Task: estimate the DFT-r2SCAN result for rhombohedral In4AlAsSb4 (R3m).
Answer: E_form -0.3 eV per atom

Task: estimate the rev-vdW-DF2 result for trigonal TlGaSSe (P3m1).
Answer: lowest ω_opt(Γ) (< 0 if imaginary) 46.67 cm^-1

Task: estimate the DFT-r2SCAN result for tetragonal Y4SnSiS2 (I-4m2).
Answer: average volume per atom 25 Å³ per atom

Q: What does PET-MAD-S 1.6 (machine-learned potential) give for monoclinic Sn2Pb2SeTe3 (C2/m)?
A: The E_form is -0.4 eV per atom.

Task: estimate the MACE-MPA-0 (machine-learned potential) result for a nanosheet of aluminum monoselenide (AlSe).
Answer: lowest ω_opt(Γ) (< 0 if imaginary) 60.77 cm^-1

Task: estimate the DFT (LDA) result for rhombohedral selenium (Se) (R-3) (at a pressure of 1.5 GPa).
Answer: theoretical Eg (direct) 1.246 eV
Experiment gives Se (P3221) at ambient pressure a smallest direct gap of 1.95 eV (at an unstated temperature).

Task: estimate the r²SCAN+D3(BJ)-ATM result for Y6In3O2 (I4/mmm).
Answer: DOS near EF (about ±0.4 eV) 0.469 states/eV per atom

Task: estimate the DFT (LDA) result for orthorhombic vanadyl dibromide (VOBr2) (Immm) (FM).
Answer: theoretical energy gap 0.0 eV